{"formula": "open-framework elemental silicon (Si24)", "sg": "Cmcm, #63", "xc": "DFT-LDA", "bulk modulus [GPa]": 81, "measured": "bulk modulus 91 GPa (powder, synchrotron X-ray diffraction in a diamond anvil cell)"}
{"formula": "GeSb2O6", "sg": "R3", "xc": "SevenNet-l3i5 (machine-learned potential)", "bulk modulus [GPa]": 63}